1. MnCo2Al2Ga2 in Fmm2: GGA-PBEsol theoretical band-gap energy 0.00 eV
2. tetragonal Mg3Sn3S2Te4 in P4mm: LDA theoretical band-gap energy 0.00 eV
3. MnFe4Al3 in P4/mmm, +1% uniaxial strain along [001]: PBEsol+DMFT theoretical band-gap energy 0.00 eV
4. monoclinic Ge3Se4 in C2/m, +1.6% biaxial strain in the (010) plane: HSE theoretical band-gap energy 0.00 eV
5. trigonal MnN2Se2 in P-3m1, -1.5% biaxial strain in the (0001) plane: HSE theoretical band-gap energy 0.00 eV
6. Sr2CaCl6 in C2/m: GGA-PBEsol theoretical band-gap energy 4.36 eV
7. tetragonal Ta6TiV3Ag2 in I4mm, on the lattice of Zr6TiV3Ag2: GGA-PBEsol theoretical band-gap energy 0.00 eV
8. orthorhombic RbHg2ScTe4 in I222: HSE theoretical band-gap energy 2.06 eV
9. rhombohedral platinum in R-3m: HISS+SOC theoretical band-gap energy 0.00 eV [experiment: Pt (phase not stated): band gap 0 eV (a metal, no gap)]
10. hexagonal WTa2S4Se2 in P-6m2: HSE06+D3(BJ) theoretical band-gap energy 0.00 eV
11. trigonal Hg3SSe2 in P3m1, -1% uniaxial strain along [0001]: GAM theoretical band-gap energy 0.00 eV
12. rhombohedral Li2TaNbO6 in R3: GW (G0W0 from r²SCAN) theoretical band-gap energy 5.28 eV
13. orthorhombic La2Pd in Pnma: GGA-PBEsol theoretical band-gap energy 0.00 eV
14. trigonal Pb3Mg5S8 in P3m1: HSE theoretical band-gap energy 1.76 eV
15. tetragonal carbon dioxide in P4_2/mnm: DD-r²SCANH theoretical band-gap energy 11.94 eV
16. orthorhombic GaB2N2As in Fmm2, on the lattice of AlB2N2As: HSE theoretical band-gap energy 1.22 eV
17. Ba4Ca2SnGeTe8 in C2/m, +4.5% shear strain between [001] and [010]: LDA theoretical band-gap energy 1.51 eV
18. NaBaCoH6 in F-43m: PBEsol+DMFT theoretical band-gap energy 2.00 eV
19. monoclinic La2Hf2SiO9 in C2/m: SCAN theoretical band-gap energy 4.68 eV
20. orthorhombic PbCd4Se5 in Imm2: DSH theoretical band-gap energy 2.26 eV
21. hexagonal NiCu6Ge in P-6m2, on the lattice of PdCu6Ge: r²SCAN theoretical band-gap energy 0.00 eV
22. tetragonal KGaSe2 in I-42d: LDA theoretical band-gap energy 1.68 eV
23. tetragonal Lu3Co2Zn in P4/mmm: GGA-PBEsol theoretical band-gap energy 0.00 eV
24. trigonal Zn6Se5Te in P-3m1: vdW-DF-C09 theoretical band-gap energy 0.00 eV
25. tetragonal W2RuPt9 in P4/mmm: LDA theoretical band-gap energy 0.00 eV
26. S in C2/m, at 2 GPa: GAM theoretical band-gap energy 0.45 eV [experiment: S (orthorhombic, Fddd) at ambient pressure: band gap 2.6 eV]
27. orthorhombic InGa3P2Sb2 in Cmm2, Cmm2 order: SCAN0 theoretical band-gap energy 1.29 eV
28. triclinic ZrTi2Pt2NiGe3 in P1, P1 order with 50% unlike pairs: HSE theoretical band-gap energy 1.11 eV
29. monoclinic barium dititanate in C2/m, at 8 GPa: HSE theoretical band-gap energy 3.33 eV [experiment: BaTi2O5 (C2): optical gap 3.4 eV (roughly, at an unstated temperature, from the optical absorption edge, on a single crystal)]
30. SnSi6C7 in Imm2: r²SCAN theoretical band-gap energy 1.17 eV
31. tetragonal Cd5Sn3 in P4/mmm, on the lattice of In5Sn3: optB88-vdW theoretical band-gap energy 0.00 eV
32. orthorhombic BaSBr in Immm: r²SCAN theoretical band-gap energy 2.78 eV